compound & space group & case & method & remark & result & expt. \\
\hline
CaMgLuWO6 & Cm & on the lattice of CaMgScWO6 & DFT (PBEsol) & - & D(E) averaged from about 0.2 eV below to about 0.2 eV above E$_F$ 0.487 states/eV per atom & - \\
CrMoRu & Imma, #74 & - & HSE12s & - & D(E) averaged from about 0.4 eV below to about 0.4 eV above E$_F$ 0.609 states/eV per atom; isotropic shear modulus μ (Hill approximation) 120.7 GPa; VRH-averaged elastic modulus E 317.5 GPa; highest phonon frequency at q = 0 for the cell used in the calculation 397.4 cm^-1; enthalpy of mixing ΔH$_{mix}$ from the Fd$\bar{3}$m end members Cr$_2$Ru and Mo$_2$Ru -17.93 meV per atom; Poisson's ratio (Voigt–Reuss–Hill average) 0.316 & - \\
monoclinic hafnium molybdate & C2/c, #15 & (001) biaxial strain, ε = +2% & HSE06+BSE & - & lowest direct exciton binding energy 1.000 eV; E$_X$ (lowest bright state) 3.849 eV; n$_{BSE}$(589 nm) 2.289 & - \\
Mg$_4$S$_2$SeTe & I$\bar{4}$2m, #121 & - & vdW-DF3-opt2 & - & m$_e$* 0.24 mₑ & - \\
Al$_2$CTi$_6$ & P4/mmm, #123 & - & HSE06 hybrid DFT & - & E$_f$ -0.5 eV atom⁻¹ & - \\
AlB$_3$GaN$_5$ & R3m, #160 & (0001) biaxial strain, ε = +0.75% & HSE06 hybrid DFT & - & calculated energy band gap 3.8 eV & - \\
AlHO$_3$Sr$_2$ & I4mm, #107 & (110) biaxial strain, ε = +3% & AM05 & - & relative permittivity ε$_r$ (electronic contribution, averaged over directions) 3.812; long-wavelength refractive index n$_∞$ averaged over polarisation directions 1.952 & - \\
Li2InAlS4 & I-42m & - & HSE06 hybrid DFT & - & highest phonon frequency at q = 0 for the cell used in the calculation 462.9 cm^-1 & - \\
Ge$_2$Mo$_2$TaZr & P4mm, #99 & - & r2SCAN meta-GGA & - & D(E) averaged from about 0.2 eV below to about 0.2 eV above E$_F$ 0.657 states/eV per atom & - \\
wurtzite boron monophosphide & P6$_3$mc, #186 & (10$\bar{1}$0) biaxial strain, ε = +1% & DFT-LDA & - & calculated energy band gap 0.9 eV & unstrained BP (F-43m): band gap 2.0 eV (300 K) \\
B2 ruthenium monosilicide & - & - & DFT (PBEsol) & without LO-TO splitting & ω$_{max}$(Γ) 242 cm^-1 & - \\
beta-NOTa & P2$_1$/c, #14 & - & DFT (PBEsol) & - & min. optical phonon freq. at Γ (imag. as negative) 131.3 cm^-1; average lattice thermal conductivity at 300 K 25.97 W/m·K; mean κ$_{lat}$ of the monoisotopic crystal at T = 300 K 25.98 W/m·K & - \\
FeRuScTi & F$\bar{4}$3m, #216 & lattice parameters set to ScZrRuFe values & DFT (PBEsol) & without LO-TO splitting & ω$_{max}$(Γ) 254 cm^-1 & - \\
Ru$_5$Ti$_2$W & Fmm2, #42 & lattice parameters set to WMo$_2$Ru$_5$ values & HSE06 hybrid DFT & - & calculated energy band gap 0.0 eV & - \\
Mo$_3$Rh$_5$ & Amm2, #38 & - & rev-vdW-DF2 & - & atomic volume 14 Å³ per atom & - \\
GeIn4STe6 & P-3m1 & - & r2SCAN+rVV10 & - & atomic volume 29 Å³ per atom & - \\